compound & space group & system & observed & theory & remark & result \\
\hline
ZnNbF$_{6}$ & P312 & neutral O in an interstitial position (O$_{i}$), 24-atom cell, from the pure elements & - & r2SCAN+D3(BJ) & - & defect formation enthalpy ΔH$_{f}$ -4.27 eV \\
CuIn$_{2}$AsTe$_{2}$ & I-4m2 & (100) slab, 4.4 Å film & - & HSE06 hybrid DFT & - & electron affinity 3.75 eV \\
Ta & P6$_{3}$/mmc & substitutional Zr (ZrTa) (16-fold site), 1 in 36 & - & rev-vdW-DF2 & - & density of states within about 0.4 eV of the Fermi energy 0.828 states/eV per atom \\
Rb$_{2}$PdO$_{2}$ & Immm & (010) slab, 12.3 Å film & - & HSE12s & - & E$_{vac}$ − E$_{VBM}$ 3.37 eV \\
MgPb$_{7}$Se$_{8}$ & C2/m & - & - & DFT (PBEsol) & - & shear modulus (VRH average) 28.46 GPa; Young's modulus E in the Hill approximation 72.52 GPa; polycrystalline Poisson's ratio ν (Hill average) 0.274 \\
rock-salt SnSe & Fm-3m & (110) surface, 12.6 Å film & SnSe (orthorhombic (GeS-type, Pnma)): ionisation energy = 4.92 eV ((100) face, XPS secondary cut-off) & DFT (PBEsol) & - & E$_{vac}$ − E$_{VBM}$ 4.46 eV \\
HfTi$_{4}$C$_{2}$N$_{3}$ & R3m & neutral vacant Hf site (VHf), 40-atom cell, from the pure elements & - & r2SCAN-L & doubtful: it includes the strain energy of another functional's geometry & defect formation enthalpy ΔH$_{f}$ 4.30 eV \\
Ca$_{2}$Ag$_{5}$Zn$_{5}$ & Pmmm & Sr dopant on a Ca site (SrCa) (next to 10 Ag and 8 Zn), 1 in 4 & - & vdW-DF2 & doubtful: it includes the strain energy of another functional's geometry & substitution energy E$_{sub}$ -0.16 eV \\